O3-NaScO2 (uniaxial strain ε = +1.2% along [0001]) was studied in PBE, where its lattice constant a equals 3.181 Å, its lattice constant c equals 16.63 Å, its density equals 3.416 g/cm³, its mean distance to the nearest neighbour equals 2.231 Å, its shortest distance from O to its first shell of neighbours equals 2.151 Å and its longest distance from O to its first shell of neighbours equals 2.151 Å. In the lab, unstrained NaScO2 (R-3m) shows a = 3.166, c = 16.27 Å (diffraction). Ge7C (P-43m) ((001) biaxial strain, ε = -1.5%) was studied in SevenNet-l3i5 (machine-learned potential), where its energy relative to the unstrained cell equals 2.023 meV/atom and its mean in-plane stress, positive in tension equals -1.023 GPa. Within CHGNet 0.3.0 (machine-learned potential), Hf2WVO8 (Cmmm) (+1% biaxial strain in the (100) plane) is found to have a volume of 12.3 Å³/atom. Within PBE, VNb2TaO8 (P2/m) (-2% uniaxial strain along [100]) is found to have a lattice constant a of 4.746 Å, a lattice constant b of 2.974 Å, a lattice constant c of 9.816 Å, a density of 6.541 g/cm³, a mean distance to the nearest neighbour of 1.974 Å and a shortest distance from V to its first shell of neighbours of 1.973 Å. Within MACE-MPA-0 (machine-learned potential), Rb2Ca2AsSb (P4mm) (+1.5% (001) biaxial strain, out-of-plane dimension fixed) (remark: without LO-TO splitting) is found to have a highest zone-center phonon of 180 cm-1. Within PBE, CoCu5Sn6 (R-3) (-3% biaxial strain in the (0001) plane) is found to have a lattice constant a of 6.909 Å, a lattice constant c of 15.84 Å, a density of 8.287 g/cm³, a mean distance to the nearest neighbour of 2.574 Å, a shortest distance from Cu to its first shell of neighbours of 2.574 Å and a longest distance from Cu to its first shell of neighbours of 2.711 Å. TiNbO4 (P-4m2) was studied in RPBE, where its magnetic moment equals 0.16 μB/atom. Within r2SCAN, rubidium sodium sulfide (RbNaS) (P4/nmm) is found to have a calculated smallest direct gap of 3.126 eV. Within PBEsol, PdNi3Ge2Si2 (Pm) is found to have a volume of 13.2 Å³/atom. Hf2VTiSi4 (Pm) (on the lattice of Hf2ZrTiSi4) was studied in rev-vdW-DF2, where its density of states within about 0.2 eV of the Fermi level equals 0.524 states/eV per atom. MgGePBi (R3m) (under an applied pressure of 8 GPa) was studied in PBE (remark: doubtful), where its density of states within about 0.2 eV of the Fermi level equals 0.306 states/eV per atom. cubic perovskite cesium magnesium fluoride was studied in LDA, where its Poisson's ratio (Hill average) equals 0.262, its longitudinal speed of sound in a polycrystal equals 5.526 km/s, its transverse speed of sound in a polycrystal equals 3.139 km/s and its elastic Debye temperature equals 433.6 K. Within PBE+D3(BJ), PbSi4C7 (P-6) (at the lattice parameters of GeSi4C7) is found to have a mean distance to the nearest neighbour of 1.662 Å and a mean distance from the Pb site to its 3 nearest neighbours of 2.122 Å. Within HSE06, Ti4PdPt3Sn4 (P-43m) (+4.5% shear strain between [110] and [001]) is found to have a calculated smallest direct gap of 0.956 eV. Within r2SCAN, silver indium gallium sulfide (Ag2InGaS4) (I-4) is found to have a bulk modulus of 63 GPa. SnSi5C6 (P3m1) was studied in GFN1-xTB (tight binding), where its bulk modulus equals 201 GPa. PdNi3Ge4 (Pm) was studied in PBEsol, where its lattice constant a equals 5.425 Å, its lattice constant b equals 3.473 Å, its lattice constant c equals 5.872 Å, its density equals 8.600 g/cm³, its mean distance to the nearest neighbour equals 2.363 Å and its β of the conventional cell equals 90.24 °. Within PBE, tantalum phosphide (P63/mmc) is found to have a volume of 15.9 Å³/atom. rock-salt europium telluride was studied in PBEsol (remark: doubtful), where its density of states within about 0.2 eV of the Fermi level equals 0.036 states/eV per atom and its spin polarisation near the Fermi level equals 98.87 %. the Mn-Fe-Pd-Ni compound MnFePdNi (P3m1) was studied in MACE-MPA-0 (machine-learned potential), where its shear modulus (Hill average) equals 53.40 GPa, its Young's modulus (Hill average) equals 138.8 GPa, its elastic constant C11 equals 169.0 GPa, its elastic constant C12 equals 87.61 GPa, its elastic constant C13 equals 61.51 GPa and its elastic constant C33 equals 296.8 GPa. Within rev-vdW-DF2, GeSc4Te7 (P-3m1) is found to have a calculated band gap of 0.39 eV. Cd4S2TeSe (P1) was studied in TPSS (remark: doubtful: it includes the strain energy of another functional's geometry), where its energy relative to the Pm order with 46% unlike pairs equals 4.029 meV/atom. hafnium titanium niobium nitride (HfTi2NbN4) (P2/m) (under an applied pressure of 4 GPa) was studied in PBEsol, where its lattice constant a equals 5.273 Å, its lattice constant b equals 3.042 Å, its lattice constant c equals 5.286 Å, its density equals 8.783 g/cm³, its mean distance to the nearest neighbour equals 2.134 Å and its shortest distance from Ti to its first shell of neighbours equals 2.114 Å. Within TPSS, zirconium zinc silicide (ZrZnSi) (P-62m) (remark: doubtful: it includes the strain energy of another functional's geometry) is found to have a formation energy of -0.56 eV/atom. Li2N2S3O3 (C2) (+2% uniaxial strain along [100], other dimensions held) was studied in LDA, where its energy relative to the unstrained cell equals 1.102 meV/atom and its uniaxial stress, positive in tension equals 1.355 GPa. Within rSCAN, the Mn-Cu-Au-Sn compound Mn3CuAu2Sn2 (Amm2) is found to have a magnetic moment of 1.45 μB/atom. the Mn-Fe-Pd-Ni compound Mn2Fe2PdNi3 (Pmmm) (uniaxial strain ∥ [010]: +1.5%, transverse dimensions constant) was studied in MACE-MPA-0 (machine-learned potential), where its energy relative to the unstrained cell equals 1.562 meV/atom and its uniaxial stress, positive in tension equals 2.670 GPa. Within PBEsol, half-Heusler LiAlGe is found to have a Poisson's ratio (Hill average) of 0.169, a longitudinal speed of sound in a polycrystal of 6.228 km/s, a transverse speed of sound in a polycrystal of 3.929 km/s and an elastic Debye temperature of 492.6 K. hafnium zirconium niobium nitride (HfZr3Nb2N6) (P3m1) was studied in PET-OMat-S (machine-learned potential), where its formation energy equals -1.52 eV/atom. Within PBE+U, K3NaMn2F8 (P-3m1) is found to have a formation energy of -2.91 eV/atom. the Mn-Hg-Ga compound MnHg2Ga2 (Fmmm) was studied in PBEsol (remark: not the ground state), where its density of states within about 0.2 eV of the Fermi level equals 0.524 states/eV per atom, its spin polarisation near the Fermi level equals -81.54 % and its largest spin moment on one atom equals 1.307 μB. Y2SSe2 (P-6m2) ((0001) biaxial strain, ε = -1%) was studied in PBEsol, where its calculated smallest direct gap equals 1.566 eV.